{"compound": "strontium cobalt arsenide (Sr2Co6As5)", "space_group": "I4/mmm", "method": "DFT (PBE)", "magnetization M [μ_B/atom]": 0.04}
{"compound": "MnFeCo6 intermetallic", "space_group": "P4/mmm", "method": "DFT-LDA", "magnetization M [μ_B/atom]": 0.56}
{"compound": "FePt2Ni intermetallic", "space_group": "P4/mmm", "system": "external pressure of 3 GPa", "method": "DFT (r2SCAN)", "magnetization M [μ_B/atom]": 1.28}
{"compound": "Hf3 Se8 Te2 V2", "space_group": "P3m1", "system": "uniaxial [1-100] strain of +0.75%", "method": "PBE+D3(BJ)", "magnetization M [μ_B/atom]": 0.15}
{"compound": "europium gallium aluminum silicide (Eu3GaAl2Si3)", "space_group": "P63/mmc", "method": "PBE+U", "magnetization M [μ_B/atom]": 2.39}
{"compound": "K2PtCl6-type Rb2MoCl6", "method": "HSEsol", "magnetization M [μ_B/atom]": 0.22}
{"compound": "B2 CoTi", "method": "DFT (r2SCAN)", "magnetization M [μ_B/atom]": 0.44}
{"compound": "lithium vanadium bromide (LiVBr4)", "space_group": "I41md", "method": "DFT (PBEsol)", "magnetization M [μ_B/atom]": 0.33}
{"compound": "O3-type sodium thiochromite", "system": "-3% (0001) biaxial strain", "method": "DFT (PBE)", "magnetization M [μ_B/atom]": 0.75}
{"compound": "potassium manganese hydride (KMnH3)", "space_group": "Pm-3m", "system": "FM spin arrangement", "method": "WC", "magnetization M [μ_B/atom]": 0.85}
{"compound": "FeCo2Si", "space_group": "Fm-3m", "system": "+1% biaxial strain in the (001) plane", "method": "DFT (PBEsol)", "magnetization M [μ_B/atom]": 1.32, "experiment": "unstrained FeCo2Si (L2_1 Heusler, Fm-3m): saturation moment per atom = 1.492 μB (5 K, SQUID magnetometry)"}
{"compound": "lead ferrotantalate", "space_group": "Fm-3m", "system": "uniaxial [111] strain of +3%", "method": "DFT (PBEsol)", "remark": "not the ground state", "magnetization M [μ_B/atom]": 0.50}
{"compound": "tetragonal bismuth iron oxide", "system": "+2% (001) biaxial strain", "method": "rev-vdW-DF2", "magnetization M [μ_B/atom]": 0.00, "experiment": "BiFeO3 (perovskite): saturation moment per atom = 0.01 μB (in a saturating field, 5 K, weak ferromagnetism of canted antiferromagnet, epitaxial film, SQUID magnetometry)"}
{"compound": "cadmium manganese selenide (CdMnSe2)", "space_group": "Cm", "method": "rev-vdW-DF2+U", "magnetization M [μ_B/atom]": 0.00}
{"compound": "ScMnCo intermetallic", "space_group": "Imma", "system": "[010], [001] shear strain component = +1.12%", "method": "DFT (PBEsol)", "remark": "not the ground state", "magnetization M [μ_B/atom]": 0.39}
{"compound": "Nb2WVO8", "space_group": "Cmm2", "method": "DFT (PBEsol)", "magnetization M [μ_B/atom]": 0.19}